DFT results

O (oxygen) in P42/mnm (1.5 GPa) was studied in rVV10 (remark: doubtful: two programs disagree under rVV10), where its mean atomic volume equals 14.5 Å^3/atom.

NaSrSnBiO6 in F-43m was studied in WC, where its mean atomic volume equals 14.4 Å^3/atom.

Within vdW-DF-cx, WZnAl2 in I-4m2 is found to have a mean atomic volume of 14.7 Å^3/atom.

Within HISS, the Ta-W-Ni compound Ta5W4Ni in P4/mmm is found to have a mean atomic volume of 16.2 Å^3/atom.

Within MACE-MPA-0 (machine-learned potential), the Mg-Hf-Rh-Zn compound MgHfRh4Zn2 in P4/mmm (ordering with P4/mmm symmetry, 100% of pairs unlike) is found to have a mean atomic volume of 14.9 Å^3/atom.

Within DFT (r2SCAN), Pt3O4 in Pm-3n (-1.5% uniaxial strain along [001]) is found to have a mean atomic volume of 12.5 Å^3/atom.

the Au-In compound Au3In in Pmmn was studied in DFT (r2SCAN), where its mean atomic volume equals 18.4 Å^3/atom. As measured, it has a volume of 17.98 Å³/atom (diffraction).

Cd2Hg8Se3STe6 in Pm was studied in PET-OMAD-S (machine-learned potential), where its mean atomic volume equals 31.8 Å^3/atom.